With SevenNet-0 (machine-learned potential), we obtain for ZrTi3Ge2 in Fmm2 an average volume per atom of 18 Å3/atom.
With r2SCAN+D3(BJ), we obtain for C<sub>4</sub>H<sub>5</sub>N<sub>3</sub>O<sub>5</sub> in P-1 (-3.6% isotropic strain within the (001) plane) an average volume per atom of 9 Å3/atom. Measurements on unstrained C4H5N3O5 (P-1) find a volume of 9.84 Å³/atom (170 K, diffraction).
Calculations on PbNb6Se16 in Amm2 with r2SCAN meta-GGA yield an average volume per atom of 26 Å3/atom.
Calculations on Ag<sub>3</sub>POSe<sub>3</sub> in Cm with optB88-vdW yield an average volume per atom of 23 Å3/atom.